First-principles data

With PET-OMAD-S (machine-learned potential), we obtain for sodium germyl (R3m) (remark: without LO-TO splitting) a highest zone-center phonon frequency of 1716 cm⁻¹.

As measured, KH2N (P21/m) has a volume of 13.86 Å³/atom (diffraction). With DFT (PBEsol), we obtain for KH2N (Cm) a volume of 13.4 Å³ per atom.

Calculations on RhCuTe4 (P2/m) with BLYP yield a density of states within about 0.2 eV of the Fermi level of 0.360 states/eV per atom.

Calculations on Zn3Ga3Te2SeI3 (P31m) (on the lattice of Hg3Ga3Te2SeI3) with HSE06+D3 yield a computed smallest direct gap of 1.884 eV.

With hybrid DFT (HSE06), we obtain for Nb4B2SnSe (P-6m2) a formation energy of -0.72 eV per atom.

With HISS, we obtain for Ti2Co (I4/mmm) (at 8 GPa) (remark: without LO-TO splitting) a highest zone-center phonon frequency of 372 cm⁻¹.

Calculations on Li4CuSi (P4/mmm) (on the lattice of Au4CuSi) with DFT (r2SCAN) yield a resistivity times mean free path, ρλ (along c) of 36.61 10⁻¹⁶ Ω m².

With DFT (r2SCAN), we obtain for Al3Ga2N4P (Imm2) a volume of 12.3 Å³ per atom.